First-principles data

Sr2HfPbO6 in Amm2 by PBEsol -> formation energy from the elements -2.59 eV per atom
neodymium copper oxide (Nd2CuO4) in No. 139, -0.75% uniaxial strain along [001] by LDA -> volume 12.3 Å³/atom; vs measured: unstrained Nd2CuO4 (I4/mmm): volume 13.45 Å³/atom (20 K, diffraction)
Zn2SeTe in P3m1, at 8 GPa by PBEsol -> lattice parameter a 3.977 Å, cell length c 6.576 Å, mass density 6.220 g/cm³, mean NN distance 2.403 Å
ordered HgSe0.5Te0.5 in No. 156 by PET-OMat-S (machine-learned potential) -> C44 11.54 GPa, ν (Hill average) 0.336, polycrystalline longitudinal sound velocity 2.669 km/s, vt (polycrystal) 1.327 km/s, elastic Debye temperature θD 136.9 K
thallium(I) metaphosphate (TlPO3) in No. 114, -0.5% uniaxial strain along [001] by PBEsol -> lattice parameter a 7.593 Å, cell length c 11.02 Å, mass density 5.926 g/cm³, mean NN distance 1.774 Å, shortest P nearest-neighbour distance 1.497 Å, distance from phosphorus to the furthest atom in its first coordination sphere 1.626 Å; vs measured: unstrained TlPO3 (P-421c): a = 7.635, c = 11.087 Å
strontium magnesium niobate (Sr3MgNb2O9) in No. 164 by r2SCAN -> lowest optical-branch frequency at the BZ center (negative for an imaginary mode) -39.85 cm^-1
cobalt palladium nickel germanide (CoPd2NiGe4) in No. 6 by PBE -> formation energy from the elements -0.26 eV per atom
In-Sn compound InSn in No. 194, +1% biaxial strain in the (11-20) plane by MACE-MPA-0 (machine-learned potential) (remark: without LO-TO splitting) -> maximum zone-center phonon frequency (no LO-TO splitting) 117 cm^-1